First-principles data

Compound & Space group & System & measured & Functional & Remark & Average volume per atom [Å3/atom] \\
\hline
ZrCd2 & Fd-3m & - & - & LDA & - & 20.2 \\
B4C2Sn & R3m & - & - & vdW-DF-cx & - & 9.5 \\
Cu2Co2AsSb & P4mm & -0.75% uniaxial strain along [110] & - & PBE & - & 14.5 \\
NbWRu2O8 & P2/m & - & - & PET-OMat-S (machine-learned potential) & doubtful: it relaxed to a cell whose proportions differ from the given one's by over 8% & 11.5 \\
ScTi3C4 & Cmmm & +3% biaxial strain in the (010) plane & - & GFN1-xTB (tight binding) & - & 10.4 \\
TiWS3Se & P3m1 & - & - & GFN1-xTB (tight binding) & - & 17.3 \\
Rb2PdI6 & Fm-3m & - & volume = 38.87 Å³/atom (diffraction) & PBEsol & - & 37.4 \\
MgCd3S2Se2 & Cm & - & - & SevenNet-l3i5+D3(BJ) (machine-learned potential) & - & 26.1 \\
Ba2GaTaO6 & Fm-3m & - & - & SevenNet-l3i5+D3(BJ) (machine-learned potential) & - & 13.3 \\
PtS2 & P-3m1 & - & volume = 18.26 Å³/atom (diffraction) & LDA & - & 16.5 \\
FeCo2B & Pnma & - & - & PBEsol & - & 9.2 \\
Bi2S3 & Pnma & -1% uniaxial strain along [010] & unstrained Bi2S3 (Pnma): volume = 24.91 Å³/atom (diffraction) & PBE+D3(BJ) & - & 24.1 \\
SiGe & Pnma & - & - & Tersoff (force field) & - & 21.3 \\
blue gold (AuIn2) & - & - & volume = 22.91 Å³/atom (diffraction) & r2SCAN+D3(BJ) & - & 23.3 \\
pre-perovskite PbTiO3 & I4/m & -1.5% biaxial strain in the (110) plane & unstrained PbTiO3 (I4/m): volume = 14.65 Å³/atom (293 K, diffraction) & MACE-MPA-0 (machine-learned potential) & - & 15.1 \\
CuBiV2O7 & C2 & - & - & PET-OMAD-S (machine-learned potential) & - & 13.3 \\
CuGeO2 & P4/nmm & - & - & rev-vdW-DF2 & - & 13.4 \\
RuFe2Pd & P4/mmm & - & - & PBEsol & doubtful & 12.9 \\
Sn2SiC & Cm & - & - & LDA & - & 20.7 \\
ordered Sn0.5Ge0.5Se & Cmc2_1 & +2.4% biaxial strain in the (100) plane & - & rev-vdW-DF2 & - & 26.9 \\
LiPt & P-6m2 & - & volume = 13.62 Å³/atom (diffraction) & PBEsol & - & 13.4 \\
Bi2InGaO6 & P-3m1 & - & - & MACE-MPA-0 (machine-learned potential) & - & 15.3 \\
Cs2NaLaCl6 & P4/mmm & at 4 GPa & - & PBEsol & - & 28.6 \\
Bi2TiInO6 & Amm2 & - & - & AM05 & - & 14.6 \\
Ga2Se3 & R-3c & at 1 GPa & Ga2Se3 (Cc) at ambient pressure: volume = 24.56 Å³/atom (diffraction) & PBE & - & 22.5 \\
Y3Ni6Si2 & Im-3m & - & - & PBE & - & 15.4 \\
monoclinic ZrO2 & P2_1/c & - & volume = 11.72 Å³/atom (diffraction) & PBE & - & 11.9 \\
SnPbSeTe & P21/m & +1.2% biaxial strain in the (100) plane & - & PBEsol & - & 30.1 \\
GeSb2Se4 & I-4m2 & - & - & rVV10 & - & 27.5 \\
SrY2Ta2O9 & I4/mmm & at 4 GPa & - & PBEsol & - & 12.9 \\
Co2PAs & Pmc21 & -3.6% biaxial strain in the (001) plane & - & PBEsol & - & 11.6 \\
α-CsCl & Pm-3m & +1.5% biaxial strain in the (001) plane & unstrained CsCl (Pm-3m): volume = 35.04 Å³/atom (diffraction) & PBEsol & - & 34.5 \\